First-principles data

With GGA-PBEsol, we obtain for SrGaInS4 (P4/nbm) a compression modulus of 36 GPa. With MACE-MPA-0 (machine-learned potential), we obtain for Ti2V2Ir (I4/mmm) a compression modulus of 183 GPa. Calculations on Ca2OBrI (C2/m) with GGA-PBEsol yield a compression modulus of 25 GPa. Calculations on K4Na2PBi (P-6m2) with GGA-PBEsol yield a compression modulus of 16 GPa. With HSE06, we obtain for Y2Ni4Ge2SbAs (Amm2) a compression modulus of 122 GPa. Calculations on PbGe2 (I4_1/amd) with GGA-PBEsol yield a compression modulus of 47 GPa. Calculations on Zr4Al (I4/m) with EAM (force field) yield a compression modulus of 86 GPa. With GGA-PBEsol, we obtain for CuNb2S5O (P1) a compression modulus of 44 GPa. With PET-OMAD-S (machine-learned potential), we obtain for Mo3TiC2Sn2 (P3m1) a compression modulus of 161 GPa. Calculations on TiWMo2Si8 (Pmmm) with GGA-PBEsol yield a compression modulus of 202 GPa. Calculations on Sc2RuCo (P4/mmm) with GGA-PBEsol yield a compression modulus of 144 GPa. Calculations on ZrS2 (Fd-3m) with LDA yield a compression modulus of 44 GPa. Experiment gives ZrS2 (P-3m1) a bulk modulus of 32.7 GPa (powder, synchrotron XRD without pressure medium). With HSE06+D3(BJ), we obtain for Hf4N4At3Br (Fmm2) a compression modulus of 49 GPa. Calculations on BeHg2Zn2S5 (R3m) with PET-MAD-S 1.6 (machine-learned potential) yield a compression modulus of 68 GPa. With PET-OMat-S (machine-learned potential), we obtain for Sc4In3N7 (R-3m) a compression modulus of 179 GPa. With PET-OMAD-S (machine-learned potential), we obtain for LaZn4Ag2 (I4/mmm) a compression modulus of 83 GPa. With GGA-PBEsol, we obtain for Sc2NiAl (P4/mmm) a compression modulus of 95 GPa. With GGA-PBEsol, we obtain for Ge3Si11 (R3m) a compression modulus of 88 GPa. With PET-OMAD-S (machine-learned potential), we obtain for Al6As5Sb (P-4m2) a compression modulus of 63 GPa. Calculations on ZrVSe4 (C2/m) with rVV10 yield a compression modulus of 38 GPa. With Stillinger-Weber (force field), we obtain for Cd6ZnTe7 (R3m) a compression modulus of 44 GPa. Calculations on PbSe (P63/mmc) with PET-OMAD-S (machine-learned potential) yield a compression modulus of 46 GPa. Measurements on PbSe (rock salt, Fm-3m) find a bulk modulus of 47.9 GPa (298 K, high-pressure neutron powder diffraction). Calculations on Sc2HfCu (P4/mmm) with PET-OMat-S (machine-learned potential) yield a compression modulus of 78 GPa. Calculations on RbK3Na2P2 (P3m1) with LC-ωPBE yield a compression modulus of 20 GPa.